{"compound": "Se₂Br", "space_group": "Pnma, orthorhombic", "method": "r2SCAN+rVV10", "calculated E_gap [eV]": 0.84}
{"compound": "CdZn₃O₄", "space_group": "I4̄2m, tetragonal", "method": "hybrid DFT (HSE06)", "calculated E_gap [eV]": 1.89, "measured": "CdZn3O4 (alloy, P63mc): band gap = 2.46 eV (film, near-band-edge luminescence)"}
{"compound": "Th₅Pt₄Cd", "space_group": "P4/mbm, tetragonal", "method": "hybrid DFT (HSE06)", "calculated E_gap [eV]": 0.00}
{"compound": "Ca3Fe2(SeO3)6", "space_group": "R-3c", "method": "r2SCAN+U", "calculated E_gap [eV]": 2.48}
{"compound": "Cu3NiO6", "space_group": "R-3m", "method": "r2SCAN+U", "calculated E_gap [eV]": 0.00}
{"compound": "RbBaFe3O6", "space_group": "C2221", "method": "hybrid DFT (HSE06)", "calculated E_gap [eV]": 4.30}
{"compound": "Au4PCl", "space_group": "P3", "method": "r2SCAN+rVV10", "calculated E_gap [eV]": 0.00}
{"compound": "Li₆Mn₂ON₂S", "space_group": "Pc, monoclinic", "method": "PBE0", "calculated E_gap [eV]": 2.73}
{"compound": "silicon monotelluride", "space_group": "Cmc2₁, orthorhombic", "method": "hybrid DFT (HSE06)", "calculated E_gap [eV]": 0.99, "measured": "SiTe (amorphous): optical gap = 1.24 eV (mobility edge to mobility edge transition, pump-probe reflectivity)"}
{"compound": "V₃BrF₇", "space_group": "P4₂/mmc, tetragonal", "method": "r2SCAN+U", "calculated E_gap [eV]": 0.16}
{"compound": "Rb₃Rh₄F₁₆", "space_group": "P4̄m2, tetragonal", "method": "DFT (r2SCAN)", "calculated E_gap [eV]": 0.00}
{"compound": "Cr₂Si", "space_group": "I4/mmm, tetragonal", "method": "r2SCAN+rVV10", "calculated E_gap [eV]": 0.00}